| Compound | Space group | Case | measured | Method | Remark | Result |
|---|---|---|---|---|---|---|
| AgCrS$_2$O$_8$ | C2/m, monoclinic | - | - | PBE+U | - | magnetization M 0.25 Bohr magnetons per atom |
| In3Cu5O4 | Cm | - | - | DFT (PBEsol) | - | mean atomic volume 15.5 Å³/atom |
| LaLuY2O6 | I-42m | - | - | DFT (r2SCAN) | doubtful | direction-averaged hole mass m$_h$ (harmonic mean) 1.027 mₑ |
| BaPbZr$_2$O$_6$ | I4mm, tetragonal | -0.8% biaxial strain in the (001) plane | - | DFT (PBEsol) | - | direction-averaged hole mass m$_h$ (harmonic mean) 1.008 mₑ; strain energy per atom 1.910 meV per atom; average in-plane normal stress (+ tensile, − compressive) -2.324 GPa |
| AsMn$_2$SbO$_6$ | R3m, rhombohedral | - | - | DFT (PBEsol) | - | density of states N(E) averaged over approximately E$_F$ ± 0.2 eV 0.148 states/eV per atom; degree of spin polarisation around E$_F$ 100 %; maximum local spin moment 3.697 Bohr magnetons |
| GeSi$_2$N$_4$ | P2$_1$/m, monoclinic | -2% biaxial strain in the (001) plane | - | PET-OMat-S (machine-learned potential) | - | mean atomic volume 11.0 Å³/atom |
| zinc silicon nitride | R3m, rhombohedral | - | - | PET-MAD-S 1.6 (machine-learned potential) | - | G$_H$ 98.51 GPa; aggregate Young's modulus Y (VRH) 251.2 GPa; stiffness matrix element C11 347.9 GPa; stiffness matrix element C12 112.5 GPa; stiffness matrix element C13 95.45 GPa; stiffness matrix element C33 369.6 GPa |
| Fe3CoPt3Ni5 | Pmm2 | -0.75% biaxial strain in the (001) plane | - | SevenNet-l3i5 (machine-learned potential) | - | mean atomic volume 12.4 Å³/atom |
| Al4TeSe2S | - | sheet | - | PBE+D3(BJ) | doubtful | ionisation energy 5.33 eV |
| wurtzite magnesium telluride | - | -1.5% biaxial strain in the (0001) plane | unstrained MgTe (β, wurtzite, P63mc): band gap = 3.49 eV (direct) | DFT (PBE) | - | calculated E$_g$ 2.40 eV |
| tellurium dibromide | P4$_2$/mnm, tetragonal | on the lattice of TeI2 | - | hybrid DFT (HSE06) | - | calculated E$_g$^dir 1.139 eV |
| GaAsP$_2$ | - | 2D sheet, +1.5% uniaxial strain along a shortest lattice vector, other dimensions held | - | WC | - | strain energy per atom 1.614 meV per atom; uniaxial stress as force per unit width (positive for tension) 1.109 N/m |
| orthorhombic tridymite (silica) | C222$_1$, orthorhombic | +1.5% uniaxial strain along [100], other dimensions held | - | DFT (PBE) | - | strain energy per atom 0.604 meV per atom; applied uniaxial stress (σ > 0 for tension) 0.958 GPa |
| TaSbO5 | I4mm | - | - | LDA+U | doubtful | direction-averaged hole mass m$_h$ (harmonic mean) 1.449 mₑ |
| Sr3HfTiO7 | I4mm | +0.75% uniaxial strain along [001] | - | DFT (PBEsol) | - | mean atomic volume 13.7 Å³/atom |
| Pd$_2$Ag$_7$Cu$_3$Sn$_4$ | Pm, monoclinic | -2.4% uniaxial strain along [001] | - | DFT (PBEsol) | - | unit-cell parameter a 5.854 Å; cell length b 4.609 Å; c 9.853 Å; crystallographic density D$_x$ 10.20 g/cc; average nearest-neighbor distance ⟨d$_{NN}$⟩ 2.766 Å; minimum first-shell coordination distance d$_{min}$ of Pd 2.746 Å |
| ordered ZnS$_{0.5}$Se$_{0.5}$ | P$\bar{4}$m2, tetragonal | +1.5% biaxial strain in the (001) plane, other dimensions held | - | GLLB-SC | - | calculated E$_g$^dir 2.500 eV |
| HfTi2Mo3N6 | P3m1 | - | - | DFT (PBE) | - | unit-cell parameter a 3.048 Å; c 15.26 Å; crystallographic density D$_x$ 8.739 g/cc; average nearest-neighbor distance ⟨d$_{NN}$⟩ 2.149 Å |
| ordered Sc$_{0.75}$Ga$_{0.25}$N | P4/mmm, tetragonal | - | - | DFT (PBEsol) | - | E$_{form}$ -1.57 eV per atom |
| ordered Sn$_{0.25}$Ge$_{0.25}$Si$_{0.5}$O$_2$ | Cmm2, orthorhombic | -1% uniaxial strain along [100] | - | SevenNet-l3i5+D3(BJ) (machine-learned potential) | - | strain energy per atom 1.250 meV per atom; applied uniaxial stress (σ > 0 for tension) -4.329 GPa |
| sphalerite (zinc sulfide) | - | - | - | DFT (PBE) | doubtful: it includes the strain energy of another functional's geometry | structural energy difference relative to the P3m1 form -1.12 meV per atom |
| rock-salt titanium nitride | Fm$\bar{3}$m, cubic | -3.6% uniaxial strain along [111] | - | SevenNet-0 (machine-learned potential) | without LO-TO splitting | highest phonon wavenumber at q = 0 (without LO–TO splitting) 521 cm^-1 |
| Zn4SiGe3N8 | P1 | - | - | r2SCAN+D3(BJ) | - | m$_e$* 0.24 mₑ |
| Mg2Cd2SiGeO8 | Imm2 | - | - | DFT (PBEsol) | - | crystallographic density D$_x$ 5.393 g/cc; average nearest-neighbor distance ⟨d$_{NN}$⟩ 1.852 Å; unit-cell parameter a 5.902 Å; cell length b 6.158 Å; c 8.507 Å; Cd-site bond length averaged over the 6 nearest neighbours 2.258 Å |
| IrAl$_3$ | R$\bar{3}$m, rhombohedral | - | - | LAK | - | density of states N(E) averaged over approximately E$_F$ ± 0.2 eV 0.361 states/eV per atom; avg. Fermi velocity v$_F$ 6.859 10⁵ m/s |
| sodium iodide | Fm$\bar{3}$m, cubic | -0.5% biaxial strain in the (111) plane | unstrained NaI (Fm-3m): density = 3.7 g/cm³ (293 K); unstrained NaI (rocksalt, Fm-3m): a = 6.473 Å (298 K) | DFT (PBEsol) | - | unit-cell parameter a 6.394 Å; crystallographic density D$_x$ 3.809 g/cc; average nearest-neighbor distance ⟨d$_{NN}$⟩ 3.197 Å; minimum first-shell coordination distance d$_{min}$ of I 3.197 Å; longest center-to-vertex distance in the I coordination polyhedron 3.197 Å; ε$_{zz}$ (z normal to the (111) plane) 0.477 % |
| ordered PtGe$_{0.25}$Si$_{0.75}$ | Pmc2$_1$, orthorhombic | -1% uniaxial strain along [010] | - | DFT (PBE) | doubtful: the average over energy may be far from the value at the Fermi level itself, and can even change the other way | density of states N(E) averaged over approximately E$_F$ ± 0.4 eV 0.261 states/eV per atom |
| ScZrC$_2$ | R$\bar{3}$m, rhombohedral | - | - | SevenNet-0 (machine-learned potential) | - | stiffness matrix element C44 129.6 GPa; Voigt-Reuss-Hill Poisson ratio ν$_{VRH}$ 0.257; polycrystalline longitudinal elastic wave velocity v$_l$ 8.499 km/s; aggregate shear-wave velocity V$_S$ 4.861 km/s; Debye temperature from elastic wave velocities 680.5 K |
| β-gallium oxide | C2/m, monoclinic | +4.5% biaxial strain in the (001) plane, other dimensions held | unstrained Ga2O3 (β, monoclinic, C2/m): smallest direct gap = 4.76 eV | PBE0@PBE | - | calculated E$_g$^dir 3.846 eV |
| Na$_2$Au | I4/mcm, tetragonal | - | volume = 25.31 Å³/atom (diffraction) | DFT (LDA) | - | mean atomic volume 23.2 Å³/atom |
| cubic K3Bi | Fm-3m | - | - | optB88-vdW | - | wavenumber of the lowest-lying optical phonon at the Brillouin zone centre (negative if imaginary) 58.94 cm^-1 |
| ordered W$_{0.5}$Mo$_{0.5}$O$_3$ | P4/mmm, tetragonal | at 5 GPa | - | DFT (PBE) | - | unit-cell parameter a 3.793 Å; c 7.586 Å; crystallographic density D$_x$ 5.717 g/cc; average nearest-neighbor distance ⟨d$_{NN}$⟩ 1.895 Å; minimum first-shell coordination distance d$_{min}$ of Mo 1.892 Å; longest center-to-vertex distance in the Mo coordination polyhedron 1.897 Å |